According to OFR2, RuTaO4 (I4_1md, no. 109) has a calculated band gap of 0.0 eV.
According to HSE06, MgIn3 (I4/mmm, no. 139) (at the lattice parameters of TiIn3) has a calculated band gap of 0.0 eV.
According to PBEsol, ScZr4Al (Cmmm, no. 65) has a calculated band gap of 0.0 eV.
At the HISS level, Hf2Mo2SSe5Te2 (Pm) shows a calculated band gap of 0.0 eV.
According to HSE06, NaAcPb2Se4 (I4/mmm) has a calculated band gap of 1.4 eV.
At the r2SCAN0 level, BaSr2As2 (P-3m1) shows a calculated band gap of 2.9 eV.
According to rSCAN, K2SeSO8 (P1, no. 1) has a calculated band gap of 4.3 eV.
At the RS-DDH level, ordered AlP0.8Sb0.2 (Cm, no. 8) (at the lattice parameters of Ga5P4Sb) shows a calculated band gap of 1.3 eV.
At the HISS level, Sc2HfIn3 (P4/mmm, no. 123) shows a calculated band gap of 0.0 eV.
According to DD-r2SCANH, AgNbO3 (R-3c) has a calculated band gap of 2.3 eV. Experimentally, AgNbO3 (Pbcm) has a band gap of 2.8 eV (polycrystal, UV-vis absorption).
According to r2SCAN-L, ordered Zr0.5Ti0.5Se3 (Pm, no. 6) has a calculated band gap of 0.3 eV.
According to r2SCAN-L, ordered InP0.25As0.75 (P-4m2, no. 115) (remark: doubtful: the gap is so narrow that the bands may be crossed or inverted) has a calculated band gap of 0.1 eV.
At the HSE06 level, Cu2SiO3 (Imm2, no. 44) (remark: doubtful) shows a calculated band gap of 1.0 eV.
According to PBEsol, CaCd3Al (I4mm) (at 2 GPa) has a calculated band gap of 0.0 eV.
According to HSE06, LiZnP (P6_3mc, no. 186) has a calculated band gap of 2.0 eV. In experiments on LiZnP (F-43m), the band gap is 2.04 eV (optical measurement at room temperature).
At the HSE12s level, Ag2HgGeSSe3 (Cm) shows a calculated band gap of 0.9 eV.
According to GFN1-xTB (tight binding), WMoSe2S2 (P1, no. 1) (remark: doubtful: it relaxed to a cell whose proportions differ from the given one's by over 8%) has a calculated band gap of 1.4 eV. When WMoSe2S2 (alloy, P63/mmc) is measured, the optical gap is 1.74 eV (nanostructure, UV-Vis absorbance).
At the CAM-B3LYP level, AlB3N4 (P-43m) (-1.5% uniaxial strain along [111]) shows a calculated band gap of 8.3 eV.
At the HSE06 level, PtGeTe (Pmn2_1, no. 31) shows a calculated band gap of 0.0 eV.
At the EV93 level, AlB3P4 (Cm, no. 8) (+1.6% biaxial strain in (010), no Poisson relaxation) shows a calculated band gap of 0.7 eV.
At the HSE06 level, Y2CdCu (P4/mmm, no. 123) shows a calculated band gap of 0.0 eV.
At the LDA level, YHfZn2 (P4/mmm, no. 123) shows a calculated band gap of 0.0 eV.
At the evGW0@r2SCAN level, ScAlN2 (P3m1) (at 5 GPa) shows a calculated band gap of 4.7 eV.
At the PBEsol level, KInH2F4 (I422, no. 97) shows a calculated band gap of 3.3 eV.